hcp Ag (P63/mmc) | DFT (PBEsol) | volume 16.7 A^3/atom; vs measured: volume 17.81 Å³/atom (diffraction)